crystal, space group, case, theory, result, experiment
KBi2CuS4, Cmc21, -, r²SCANh, calculated lowest direct bandgap 1.50 eV; density 5.40 g/cm³; decomposition energy (negative if stable) 0 meV per atom, -
Mg3ScAlN4, P63mc, -, r2SCAN, atomic volume 12.3 Å^3/atom, -
MgF2, P-6m2, -, HSE06, calculated bandgap energy 7.77 eV, MgF2 (P42/mnm): band gap 12.4 eV (reflectance)
OII-HfO2, -, -, r2SCAN, total magnetic moment per atom 0.00 Bohr magnetons per atom, -
TiMo3C4, R-3m, -, r2SCAN, density 7.77 g/cm³; decomposition energy (negative if stable) 59 meV per atom; cohesive energy 6.85 eV per atom; density of states at the Fermi level 0.23 per eV per atom, -
Cr2Mn4GeSiC2, Amm2, "double counting: fixed, bands: r2scan, kelvin: 600", "r²SCAN+DMFT at 600 K with a fixed double counting, paramagnetic", DMFT instantaneous local magnetic moment 2.41 μB, -
AlVO4-type AlPO4, P-1, (01-1) surface, r2SCAN, ionization energy 7.19 eV, -
YAuO2, R-3m, -, r2SCAN, formation energy per atom -2.44 eV per atom, -
SrZnSn5, C2/m, -, r2SCAN, formation energy per atom -0.22 eV per atom, -
NiAlTaO6, P2/c, -, r²SCAN+U, calculated bandgap energy 1.94 eV, -
Pd3H2, P-3m1, -, r2SCAN, atomic volume 10.0 Å^3/atom, -
AlAsO4, I-4, -, "diffusion Monte Carlo on cohesion (with LDA's fixed nodes, against r²SCAN+rVV10)", DMC correction to the cohesive energy -0.01 eV per atom, -
RuV2O5, C2, -, r²SCAN+U, density 5.68 g/cm³; decomposition energy (negative if stable) 43 meV per atom; density of states at the Fermi level 0.08 per eV per atom, -
La3Hf2N5, I4/mmm, -, r2SCAN, shear modulus G 47 GPa; Young's modulus (Y) 127 GPa, -
pyrochlore Bi2Tc2O7(211), -, -, r²SCAN+rVV10, γ_surf 1.32 J/m^2, -
Sc9B, P-3m1, -, r2SCAN, formation energy per atom -0.12 eV per atom, -
CuAuGe, P4/nmm, -, r2SCAN, density 11.55 g/cm³; decomposition energy (negative if stable) 113 meV per atom; cohesive energy 3.66 eV per atom; density of states at the Fermi level 0.34 per eV per atom, -
As2Se3, Pbcn, -, r2SCAN, bulk elastic modulus 10 GPa, "As2Se3 (amorphous): bulk modulus 14.37 GPa (298 K, adiabatic)"
Li2Ba4TiTcO6F6, I4/mmm, -, r²SCAN+rVV10, formation energy per atom -3.37 eV per atom, -
VF4, P21/c, -, r2SCAN, shear modulus G 18 GPa; Young's modulus (Y) 41 GPa, -
InGeSb, I4/mmm, -, r²SCAN+rVV10, formation energy per atom 0.19 eV per atom, -
TbSn3Bi5, P2/m, no spin, r²SCAN+rVV10, density 9.30 g/cm³; density of states at the Fermi level 0.25 per eV per atom, -
La2CuAlO6, R-3, -, r²SCAN+U, density 6.82 g/cm³; decomposition energy (negative if stable) 50 meV per atom, -
Fe7Ta3O18, P312, -, r2SCAN, μ₀M (noncollinearity allowed) 0.00 T; resultant moment per magnetic site with spin orientations relaxed 0.00 μB, -